DFT results

According to HSE, Li4Sr3Si2N6 in C2/m has a theoretical band-gap energy of 3.1 eV.
At the r²SCAN+rVV10 level, CsKCl in P4/nmm shows a magnetic moment per atom of 0.0 Bohr magnetons per atom.
According to r²SCAN, Hf2Ni2Sn in P3m1 has a magnetic moment per atom of 0.0 Bohr magnetons per atom.
According to PBEsol+U+V (U and V by linear response), BaCoF4 in Cmc21 (element: Co) has a highest PBEsol+U+V on-site magnetic moment of 2.58 μ_B.
At the GGA-PBE level, VReRuGe in P4/nmm shows a magnetic moment per atom of 0.0 Bohr magnetons per atom.
At the r²SCAN+U level, Rb2Ni2F9 in Cm shows a volume per atom of 15 A^3/atom.
At the r²SCAN level, MgIrGa in Pnma shows a D_calc of 10.11 g cm⁻³, a cohesive energy of 4.32 eV per atom and an electronic density of states at the Fermi level N(EF) of 0.362 per eV per atom.
At the r²SCAN level, Li2Ni5Si3 in R-3m shows a theoretical band-gap energy of 0.0 eV.
At the r²SCAN level, Co4C in Pm-3m shows a magnetic moment per atom of 1.4 Bohr magnetons per atom.
According to HSE, NbSeBr3 in C2/c has a theoretical band-gap energy of 1.7 eV.
At the GGA-PBE level, NaMnAs in P4/nmm shows a volume per atom of 20 A^3/atom. Experimentally, NaMnAs (P4/nmm) has a volume of 20.87 Å³/atom (diffraction).
According to r²SCAN, LiBa4B3N6 in R3m has a volume per atom of 18 A^3/atom.